First-principles data

When BST50 (BaSrTi₂O₆) (Fm3̄m, cubic) (+2.25% shear strain between [001] and [110]) is calculated with HSE03, the calculated bandgap energy is 2.84 eV. In experiments on Ba0.5Sr0.5TiO3 (alloy, Pm-3m), the optical gap is 3.96 eV (film).
When In₂GaAs₃ (P3m1, trigonal) (on the lattice of In2GaP3) is calculated with PBEsol+D3, the calculated bandgap energy is 0.17 eV.
We ran rVV10 on a nanosheet of PbSn₃O₄ and found that its calculated bandgap energy is 2.44 eV.
We ran GFN1-xTB (tight binding) on Mo₂SSe₃ (P3m1, trigonal) (+1.5% biaxial strain in the (0001) plane, other dimensions held) (remark: doubtful: it relaxed to a cell whose proportions differ from the given one's by over 8%) and found that its calculated bandgap energy is 0.63 eV.
We ran PBEsol on In₅P₂As₂Sb (Imm2, orthorhombic) and found that its calculated bandgap energy is 0.00 eV.
We ran rev-vdW-DF2 on Ti₂Sn₃S₁₀ (C2/m, monoclinic) and found that its calculated bandgap energy is 0.46 eV.
We ran PBE0 on Cd2SSe (P3m1) (-2.4% biaxial strain in the (0001) plane) and found that its calculated bandgap energy is 2.04 eV.
When CdZn2O3 (Cm) is calculated with LDA, the calculated bandgap energy is 0.17 eV.
We ran optB86b-vdW on AlCu (Pm3̄m, cubic) (at 2 GPa) and found that its calculated bandgap energy is 0.00 eV. Measurements on AlCu (C2/m) at ambient pressure find a band gap of 0 eV (metallic, no gap).
We ran GW (G₀W₀@PBE) on ZrO2 (P42/nmc) and found that its calculated bandgap energy is 5.53 eV. In experiments on it, the band gap is 5.8 eV (tetragonal).
We ran r²SCAN on stannite Cu2HgSnSe4 (I-42m) and found that its calculated bandgap energy is 0.00 eV. Measurements on it find a band gap of 0.17 eV (tetragonal).
When MgZn₂O₃ (P3m1, trigonal) (+0.75% biaxial strain in the (0001) plane) is calculated with PBE0@PBE, the calculated bandgap energy is 3.61 eV. When MgZn2O3 (alloy, P63mc) is measured, the band gap is 3.99 eV (film, optical transmission).
When SnAsF (F-43m) is calculated with PBE, the calculated bandgap energy is 0.00 eV.
We ran PBE0@PBE on Al₄P₂AsSb (Pmm2, orthorhombic) (+1.5% uniaxial strain along [100], other dimensions held) and found that its calculated bandgap energy is 1.96 eV.
We ran r²SCAN on anti-ThCr2Si2-type La₂BiO₂ and found that its calculated bandgap energy is 0.00 eV.
When LuSeF (R3̄m, rhombohedral) (on the lattice of LuSF) is calculated with HSE06@PBE, the calculated bandgap energy is 2.54 eV.
When CuPt-ordered Ga₂PAs (R3m, rhombohedral) is calculated with GW (G₀W₀@PBE), the calculated bandgap energy is 1.85 eV. Experiment gives Ga2PAs (alloy, F-43m) a band gap of 2.0 eV (300 K).
We ran r²SCAN on zinc-blende InSb (F-43m) (+3% biaxial strain in the (001) plane) and found that its calculated bandgap energy is 0.00 eV. Measurements on unstrained InSb (F-43m) find a band gap of 0.17 eV (298 K, direct).
When W3MoSe6Te2 (Pmm2) (+5.4% shear strain between [010] and [001]) is calculated with PBE0, the calculated bandgap energy is 1.91 eV.
We ran rVV10 on WCoSi (Pnma, orthorhombic) and found that its calculated bandgap energy is 0.00 eV.
We ran HSE06@PBE on Cd₂Zn₂S₃Se (P3m1, trigonal) (+3% biaxial strain in the (0001) plane, other dimensions held) and found that its calculated bandgap energy is 1.67 eV.
When GaAs (P4/mmm) is calculated with PBEsol, the calculated bandgap energy is 0.00 eV. Measurements on GaAs (F-43m) find a band gap of 1.35 eV (direct).
We ran HSE06 on sulvanite-type Cu3TaS4 (P-43m) (on the lattice of Cu3TaSe4) and found that its calculated bandgap energy is 3.03 eV. Measurements on unstrained Cu3TaS4 (P-43m) find a band gap of 2.75 eV (powder, optical measurement).
When InHF₂ (P4/mmm, tetragonal) (+3% biaxial strain in the (001) plane) is calculated with LDA, the calculated bandgap energy is 0.42 eV.
When SnTiO2Se (Pmm2) (at 20 GPa) is calculated with PBEsol, the calculated bandgap energy is 0.00 eV.
We ran LDA (VWN) on γ-TiCu (P4/nmm) (-3% uniaxial strain along [001], other dimensions held) and found that its calculated bandgap energy is 0.00 eV.
When RuCoPdSi₆ (I4mm, tetragonal) is calculated with LDA, the calculated bandgap energy is 0.00 eV.
We ran TPSS on Cu2IrGa (Fm-3m) (at 15 GPa) and found that its calculated bandgap energy is 0.00 eV.
When PbTiN₂ (P4/nmm, tetragonal) is calculated with B3LYP, the calculated bandgap energy is 1.40 eV.
When ZrHfO₄ (P4̄m2, tetragonal) (on the lattice of ZrTiO4) is calculated with GW (G₀W₀@PBE), the calculated bandgap energy is 6.04 eV.
When cubic perovskite barium zirconate (+3% biaxial strain in the (001) plane) is calculated with HSE06@PBE, the calculated bandgap energy is 4.72 eV. When unstrained BaZrO3 (Pm-3m) is measured, the band gap is 5.1 eV (powder, UV-vis diffuse reflectance).
When HfSi2N4 (Cc) is calculated with HSE06, the calculated bandgap energy is 3.00 eV.